DFT results

PBEsol predicts that Hf2ZrMoN4 (P3m1) (-1% biaxial strain in the (0001) plane) has a lattice constant a of 3.010 Å, a c of 11.47 Å, a ρ_calc of 11.07 g/cm³, an average distance from each atom to its closest neighbor of 2.233 Å, a shortest Mo–neighbor distance in the first coordination shell of 2.194 Å and a longest center-to-vertex distance in the Mo coordination polyhedron of 2.231 Å.
GW (G₀W₀@PBE) predicts that cubic CaTiO3 has a calculated smallest direct gap of 3.785 eV. In experiments on CaTiO3 (orthorhombic perovskite, Pnma), the smallest direct gap is 3.5 eV (Gamma-Gamma, approximate).
PBEsol gives Pd4SiGe3 (Pm, no. 6) a mean atomic volume of 15.5 Å3/atom.
SevenNet-l3i5 (machine-learned potential) predicts that Sr2HfTiN4 (C2/m, no. 12) (remark: without LO-TO splitting) has a highest phonon wavenumber at q = 0 (without LO–TO splitting) of 576 cm⁻¹.
MACE-MPA-0 (machine-learned potential) gives CdZn3S2Se2 (R3m, no. 160) a G_H of 23.61 GPa, a Young's modulus (Voigt–Reuss–Hill average) of 62.16 GPa, a C11 of 93.16 GPa, a C12 of 39.90 GPa, a C13 of 33.24 GPa and a C33 of 109.9 GPa.
r²SCAN predicts that In5Al3N8 (C2/m, no. 12) has a shortest N–neighbor distance in the first coordination shell of 2.107 Å and a longest center-to-vertex distance in the N coordination polyhedron of 2.343 Å.
SCAN predicts that TaW2MoSe8 (P-6m2, no. 187) (remark: doubtful: it includes the strain energy of another functional's geometry) has a formation energy per atom of -0.62 eV atom⁻¹.
MACE-MPA-0 (machine-learned potential) gives PtNi3GeSi3 (Pm, no. 6) a K_0 of 159 GPa.
PBEsol predicts that Ge2Sn9C (P3m1, no. 156) has a ρ_calc of 5.719 g/cm³, an average distance from each atom to its closest neighbor of 2.610 Å, a lattice constant a of 4.342 Å, a c of 21.79 Å and a mean radius of the first coordination shell around the tin site of 2.736 Å.
PBE gives AlTaO4 (Cmmm, no. 65) a softest optical mode frequency at q = 0 (negative if unstable) of 94.23 cm⁻¹, an average ε_∞ of 4.657 and a n_∞ (orientational average) of 2.158.
r²SCAN gives B6Sb (R-3m, no. 166) a formation energy per atom of 0.01 eV atom⁻¹.
WC predicts that Zn5HgSe5Te (P3m1) (remark: doubtful: it includes the strain energy of another functional's geometry) has a formation energy per atom of -0.52 eV atom⁻¹.
PBE gives Cd3Pr (R-3m, no. 166) (+1% (0001) biaxial strain) a largest local spin magnetic moment μ_spin of 2.173 μB.
r²SCAN predicts that SnGe4Pb (P3m1, no. 156) has a mean atomic volume of 27.8 Å3/atom.
HSE06 predicts that a sheet of MoO3 (in-plane strain: +0.8%, biaxial) has a calculated band-gap energy of 3.28 eV.
HSE06 predicts that rutile GeO2 (P4_2/mnm, no. 136) has a calculated band-gap energy of 3.30 eV. Experiment gives it a band gap of 4.68 eV (rutile, 10 K, optical absorption).